Computed values

When Mo substituting for Nb (site 3 of 4) in Ta3Nb5P8 (Amm2) (1 in 10) is calculated with PET-MAD-S 1.6+D3(BJ) (machine-learned potential), the ΔE_sub is 1.00 eV.
When the (10-10) surface of CaAu2In (P63/mmc) (8.1 Å film) is calculated with optB88-vdW (remark: doubtful), the D(E) averaged from about 0.2 eV below to about 0.2 eV above EF is 0.519 states/eV per atom.
When Ga2AlPSb2 (I-4m2) is calculated with hybrid DFT (HSE06), the computed largest Eg near the Fermi energy is 1.135 eV and the computed ε(lowest unoccupied) − ε(highest occupied) is 1.135 eV.
We ran hybrid DFT (HSE06) on SrAg2TeS (Cmcm) and found that its E_f is -0.85 eV atom⁻¹.
When ZrPd6Ga (P4/mmm) is calculated with hybrid DFT (HSE06), the D(E) averaged from about 0.4 eV below to about 0.4 eV above EF is 0.222 states/eV per atom.
We ran DFT (PBEsol) on Pb_Si (site 2 of 2) in ordered Sn0.25Si0.25Ge0.5 (P-4m2) (substitution level 1/6) and found that its computed ε(lowest unoccupied) − ε(highest occupied) is 0.000 eV.
We ran DFT (LDA) on a (10-10) surface slab of ScCoGe (thickness ≈ 11 Å, indices referred to the ordered cell, Ti substituted for the outermost Sc) and found that its D(E) averaged from about 0.2 eV below to about 0.2 eV above EF is 0.899 states/eV per atom, its spin polarization near EF is -0.84 % and its maximum spin magnetic moment on a single atom is 0.162 μB.
When neutral S_Pt (next to 3 S and 3 Se) in SnPt3S4Se4 (Cm) (36-atom supercell, referenced to the pure elements) is calculated with HSE06+D3(BJ) (remark: doubtful: it includes the strain energy of another functional's geometry), the defect formation energy is 2.99 eV.
We ran DD-r2SCANH on Pb_Sn in CaSnP2O8 (C2/m) (substitution level 1/4) and found that its computed largest Eg near the Fermi energy is 6.132 eV and its computed ε(lowest unoccupied) − ε(highest occupied) is 6.132 eV.
When the (311) surface of Ag (Fm-3m) (4.9 Å film) is calculated with PBEsol+D3(BJ) (remark: doubtful: it includes the strain energy of another functional's geometry), the surface energy γ is 1.76 J m-2. When Ag (Fm-3m) is measured, the mean surface energy is 1.14 J/m² (crystal-vapor).
When the (110) surface of BaB6 (Pm-3m) (9.0 Å film) is calculated with DFT (r2SCAN), the computed bandgap energy is 0.00 eV.
When Rb2Cu2STe (Amm2) is calculated with DFT (r2SCAN), the computed largest Eg near the Fermi energy is 1.648 eV and the computed ε(lowest unoccupied) − ε(highest occupied) is 1.648 eV.
We ran hybrid DFT (HSE06) on neutral V_Th in Rb2ThPbS4 (P2/m) (32-atom supercell) and found that its computed largest Eg near the Fermi energy is 1.831 eV and its computed ε(lowest unoccupied) − ε(highest occupied) is 1.566 eV.
When the (110) surface plane of IrRhZnGa (F-43m) (8.5 Å slab) is calculated with v2-sregTM, the work function is 4.87 eV.
When the (11-20) surface plane of VTlF2 (R-3m) (9.8 Å slab) is calculated with HSEsol, the net spin moment is 0.76 μB/atom.
We ran MS-PBEl on the (100) surface plane of La5Ir2Zn5 (C2/m) (17.2 Å slab) and found that its computed bandgap energy is 0.00 eV.
When Hf2Ni2AlSb (I-42d) is calculated with EV93 (remark: doubtful), the electron effective mass m* is 0.54 mₑ.
When MnBi2Te4 (P-1) is calculated with DFT (r2SCAN) (remark: not the ground state), the computed largest Eg near the Fermi energy is 0.709 eV and the computed ε(lowest unoccupied) − ε(highest occupied) is 0.709 eV. Experiment gives MnBi2Te4 (R-3m) a band gap of 0.17 eV (single crystal, 30 K, infrared interband onset).
We ran revTPSS on neutral V_Mo in B2 W0.5Mo0.5 (Pm-3m) (32-site supercell, μ_W at the W-rich limit) (remark: doubtful: it includes the strain energy of another functional's geometry) and found that its defect formation energy is 4.10 eV.
When the (11-20) surface plane of FeCoPt (P-6m2) (4.1 Å slab) is calculated with SevenNet-l3i5 (machine-learned potential), the surface energy γ is 1.87 J m-2.
We ran DFT (PBEsol) on Zn_Mn in MnAu2 (Pnma) (substitution level 1/8) and found that its ΔE_sub is -0.48 eV.
We ran r2SCAN+D3(BJ) on Cl_O in La5B2N4O2 (P-1) (substitution level 1/4) and found that its D(E) averaged from about 0.4 eV below to about 0.4 eV above EF is 0.258 states/eV per atom.
When neutral Gd_i in Gd3InO6 (Cmc21) (40-atom supercell) is calculated with DFT (r2SCAN), the total spin magnetic moment of the cell is 92 μB and the maximum spin magnetic moment on a single atom is 6.777 μB.
When CoPt2Ni9 (P-3m1) is calculated with DFT (r2SCAN), the K0 is 212 GPa.
When HfRhPdSn (F-43m) is calculated with DFT (PBEsol) (remark: without LO-TO splitting), the maximum zone-center phonon frequency (no LO-TO splitting) is 157 cm-1.
When Zn6S3Se2Te (Cm) is calculated with hybrid DFT (HSE06), the computed largest Eg near the Fermi energy is 1.990 eV and the computed ε(lowest unoccupied) − ε(highest occupied) is 1.990 eV.
When the (010) surface plane of Na2CrF4 (P21/c) (4.7 Å slab) is calculated with DFT (r2SCAN), the maximum spin magnetic moment on a single atom is 3.193 μB.
When the (001) surface plane of Ba7Sb4O (C2/m) (9.7 Å slab) is calculated with DFT (PBEsol), the ionization energy is 2.76 eV.
We ran hybrid DFT (HSE06) on CoAu3Cu2Sn6 (C2/m) and found that its computed bandgap energy is 0.00 eV.
When BaBi2B2O7 (R32) is calculated with vdW-DF3-opt1, the electron effective mass m* is 0.60 mₑ.
We ran DFT (PBEsol) on a neutral Zr vacancy in Hf2ZrC3 (P-3m1) (36-atom cell) and found that its D(E) averaged from about 0.4 eV below to about 0.4 eV above EF is 0.298 states/eV per atom.
We ran PET-OMat-S+D3(BJ) (machine-learned potential) on neutral In_i in In3Ga3As2Sb4 (P3m1) (36-atom supercell, referenced to the pure elements) and found that its defect formation energy is 1.24 eV.